DFT results

- Al$_2$BAs$_3$ (I$\bar{4}$m2), ε$_{biax}$ = +0.75% in the (001) plane: DFT (PBEsol) (remark: without LO-TO splitting) highest phonon wavenumber at q = 0 (without LO–TO splitting) 575 cm^-1
- InAlB2P4 (Pmm2): RPA@r2SCAN formation energy per atom -0.20 eV atom⁻¹
- BaAg2HfSe4 (I222): hybrid DFT (HSE06) calculated band gap E$_g$ 1.36 eV
- Li$_2$AgBiCl$_6$ (R3): DFT (r2SCAN) formation energy per atom -1.42 eV atom⁻¹
- CdO (R3m), -1% uniaxial strain along [0001]: DFT (r2SCAN) (remark: without LO-TO splitting) highest phonon wavenumber at q = 0 (without LO–TO splitting) 456 cm^-1 [experiment: unstrained CdO (rocksalt, Fm-3m): highest zone-centre phonon = 262 cm⁻¹ (infrared measurements)]
- YScAl$_6$ (P$\bar{6}$m2): PET-OMat-S (machine-learned potential) (remark: without LO-TO splitting) highest phonon wavenumber at q = 0 (without LO–TO splitting) 311 cm^-1
- TiVW2N4 (Amm2): DFT (PBEsol) formation energy per atom -1.08 eV atom⁻¹
- SnGeSi (P3m1), ε$_{biax}$ = +2% in the (0001) plane: DFT (PBEsol) average volume per atom 26.3 Å³/atom
- HfTiCSb (P63mc): DFT (PBEsol) formation energy per atom -0.79 eV atom⁻¹
- Ti2VSn (P4/mmm): hybrid DFT (HSE06) mean density of states in a window of roughly ±0.2 eV centred on E$_F$ 0.498 states/eV per atom, mean carrier speed at the Fermi energy 4.393 10⁵ m/s, shear modulus (VRH average) 57.04 GPa, Young's modulus (Voigt–Reuss–Hill average) 150.5 GPa, c$_{11}$ 203.1 GPa, c$_{12}$ 116.2 GPa
- PtNi$_2$Si$_4$ (R$\bar{3}$m), under 3 GPa pressure: hybrid DFT (HSE06) average volume per atom 13.3 Å³/atom
- TaAu (P4/nmm): hybrid DFT (HSE06) average volume per atom 17.5 Å³/atom
- K2AuBr2Cl2 (Cmmm): PET-OMAD-S (machine-learned potential) average volume per atom 30.5 Å³/atom
- CrSnO$_2$ (P6$_3$/mmc), ε$_{biax}$ = +1.5% in the (11$\bar{2}$0) plane: hybrid DFT (HSE06) average volume per atom 13.5 Å³/atom
- Ca2LaFeO6 (Fm-3m): MACE-MPA-0 (machine-learned potential) (remark: not the ground state; without LO-TO splitting) highest phonon wavenumber at q = 0 (without LO–TO splitting) 649 cm^-1
- Pb3CdSn2S6 (C2/m): DFT (PBEsol) unit-cell parameter a 17.80 Å, lattice constant b 4.100 Å, c lattice constant 8.195 Å, D$_{calc}$ 6.649 g/cm³, ⟨d$_{NN}$⟩ 2.762 Å, lattice parameter β (conventional cell) 103.6 deg
- Au$_3$Zn (P4/mmm): DFT (PBEsol) Debye temperature from elastic wave velocities 154.7 K
- AgCu (Pm$\bar{3}$m): vdW-DF3-opt2 mean density of states in a window of roughly ±0.2 eV centred on E$_F$ 0.310 states/eV per atom
- Ge2Sn5C (Amm2): PET-MAD-S 1.6 (machine-learned potential) maximum phonon frequency at Γ (simulation cell) 630.2 cm^-1
- RbMg4P2Bi (P4/mmm): vdW-DF-C09 (remark: doubtful: it includes the strain energy of another functional's geometry) formation energy per atom -0.50 eV atom⁻¹
- HfZn (P4/mmm): hybrid DFT (HSE06) formation energy per atom -0.18 eV atom⁻¹
- Ta2WMo3 (P4/mmm): DFT (r2SCAN) resistivity ρ at 300 K 4.5 micro-ohm cm
- In$_2$AlN$_3$ (P3m1), ε$_{biax}$ = -2% in the (0001) plane: DFT (r2SCAN) average volume per atom 13.4 Å³/atom
- SrLaAg$_2$Ga$_2$ (P$\bar{3}$m1): DFT (LDA) mean density of states in a window of roughly ±0.2 eV centred on E$_F$ 0.877 states/eV per atom
- K$_4$InI$_3$Br$_2$ (C2/m), uniaxial [010] strain of +3%, laterally clamped: DFT (r2SCAN) ⟨d$_{NN}$⟩ 3.366 Å, shortest In–neighbor distance in the first coordination shell 3.452 Å, maximum first-shell bond length around indium 3.555 Å
- Hf2GaBi3 (P-4m2), at 3 GPa: DFT (PBEsol) average volume per atom 22.8 Å³/atom
- V2NAs (P63/mmc): PET-OMAD-S (machine-learned potential) bulk modulus B$_0$ 200 GPa
- Ta$_2$NbIn (P4/mmm): OFR2 calculated band gap E$_g$ 0.00 eV
- LiAlI$_4$ (I$\bar{4}$): PET-OMat-S (machine-learned potential) average volume per atom 44.9 Å³/atom
- BaZn$_2$SiSn (I4mm), in the unit cell of BaZn$_2$AlSn: DFT (r2SCAN) ⟨d$_{NN}$⟩ 2.847 Å, average of the 5 shortest interatomic distances from the Si site 2.674 Å
- LiMg2GaS4 (I-42m): hybrid DFT (HSE06) calculated lowest direct band-gap energy E$_{dir}$ 4.369 eV
- Cd2BeSSe2 (P3m1): MACE-MPA-0 (machine-learned potential) lowest optical phonon frequency at Γ (imaginary shown as negative) 28.06 cm^-1